Calculated properties

Compound & Symmetry & System & Method & Result & observed \\
\hline
monoclinic BiGaO3 & Cm & - & HSE06+D3 & calculated minimum direct energy gap 4.07 eV; calculated band gap with SOC 3.04 eV; volumetric mass density 8.62 g/cc; energy relative to the most stable decomposition products 21 meV/atom & - \\
infinite-layer SrFeO2 & - & - & r2SCAN+U fit to orders & spin-wave bandwidth (total-energy mapping method) 66 meV; θ_CW (fit to energies of magnetic configurations) -504 K; magnon velocity from energy mapping 25.1 km/s; mean-field Néel temperature T_N from energy mapping 498 K & - \\
rhombohedral Ag2PdBr6 & R-3 & - & rev-vdW-DF2 & cell volume per atom 25.8 Å3/atom & - \\
BiB2O4Br & P-1 & - & r2SCAN & ΔE_f -2.00 eV/atom & - \\
LiAlSBr2 & P3m1 & - & r2SCAN & net magnetic moment μ 0.00 μB per atom & - \\
double perovskite Ba2CdTeO6 & - & - & HSE06 & calculated minimum direct energy gap 2.87 eV & Ba2CdTeO6 (I4/m): band gap = 3.3 eV (powder, diffuse reflectance) \\
rhombohedral CoZrF6 & - & double counting: following, kelvin: 1200 & PBEsol+DMFT at 1200 K, paramagnetic & DMFT spectral gap in the paramagnetic state 4.3 eV; largest long-lived local moment along one axis in paramagnetic DMFT 2.9 μB; largest DMFT instantaneous local moment m_inst along the spin quantisation axis 2.95 μB & - \\
cubic Cu3O4 & Fd-3m & - & PBE & net magnetic moment μ 0.00 μB per atom & - \\
EuGa4 & I4/mmm & - & PBE & cell volume per atom 20.8 Å3/atom & volume = 20.94 Å³/atom (diffraction) \\
rhombohedral CuFe2O4 & R3m & - & r2SCAN+U & cell volume per atom 10.6 Å3/atom & - \\
Mn2SnSe3S & Amm2 & - & r2SCAN & volumetric mass density 5.32 g/cc; cohesive energy (E_coh) 3.63 eV/atom & - \\
rhombohedral WF3 & R-3c & - & r2SCAN & compression modulus 30 GPa & - \\